Calculated properties

- tetragonal trimanganese tetraoxide (Mn3O4) (No. 141), (100) in-plane biaxial strain of +1%: PBEsol (remark: not the ground state) total magnetic moment per atom 1.8 μB/atom [experiment: unstrained Mn3O4 (body-centred tetragonal, I41/amd): saturation moment per atom = 0.264 μB]
- monoclinic H2CuSiO4 (No. 6): PBE total magnetic moment per atom 0.1 μB/atom
- monoclinic Co3Cu2 (No. 12), (100) in-plane biaxial strain of +1.6%: PBEsol total magnetic moment per atom 1.0 μB/atom
- rhombohedral VPO3 (No. 160): PBEsol (remark: not the ground state) total magnetic moment per atom 0.0 μB/atom
- orthorhombic LuVHg (No. 42): PBEsol total magnetic moment per atom 0.0 μB/atom
- monoclinic BiVSe4 (No. 10): r2SCAN+rVV10 total magnetic moment per atom 0.1 μB/atom
- hexagonal Mn2OS (No. 187), pressure: 10 GPa: PBE total magnetic moment per atom 1.2 μB/atom
- Ni3Pt (P-6m2): PBEsol total magnetic moment per atom 0.6 μB/atom [experiment: Ni0.75Pt0.25 (alloy): saturation moment per atom = 0.44 μB]
- tetragonal Hf2VN3 (No. 139): PBEsol total magnetic moment per atom 0.1 μB/atom
- rhombohedral CdCoTe2 (No. 160): optB88-vdW (remark: not the ground state) total magnetic moment per atom 0.5 μB/atom
- orthorhombic iron(II) telluride (FeTe) (No. 67), (001) in-plane biaxial strain of +1.2%: LDA total magnetic moment per atom 0.0 μB/atom
- tetragonal Cs4CuVF8 (No. 140): PBE+U total magnetic moment per atom 0.3 μB/atom
- RuCoPdNi (Pmmm), +3% biaxial strain in the (001) plane: r2SCAN total magnetic moment per atom 1.4 μB/atom
- orthorhombic Cr2Fe2Zr2Si5 (No. 72): PBE total magnetic moment per atom 0.0 μB/atom
- cubic CoFe (No. 221): PBE total magnetic moment per atom 2.3 μB/atom [experiment: net moment = 2.42 μB/atom (at room temperature, by vibrating sample magnetometry, on an annealed powder)]
- hexagonal dimanganese phosphide (Mn2P) (No. 189): AM05 total magnetic moment per atom 1.1 μB/atom